Q: What does DFT-PBEsol give for a V_Pt[0] center in a sheet of PtS₂ (in-plane strain ε_xx = ε_yy = +2%, 36 atoms per cell)?
A: The height between the outermost atoms is 3.318 Å, the mean outward shift of the defect site's first shell of neighbours is -0.117 Å and the largest shift of a host atom is 0.598 Å.

Task: estimate the DFT (r2SCAN) result for TiZrPb₂O₆ (#107).
Answer: mean electronic relative permittivity 6.018, long-wavelength refractive index (mean over directions) 2.453 and birefringence (extraordinary less ordinary index) -0.051
Measurements on PbZr0.5Ti0.5O3 (alloy, P4mm) find a refractive index of 2.54 (film, ellipsometry at 633 nm). Measurements on PbZr0.5Ti0.5O3 (perovskite, P4mm) find an electronic permittivity of 5.64 (film, spectroscopic ellipsometry).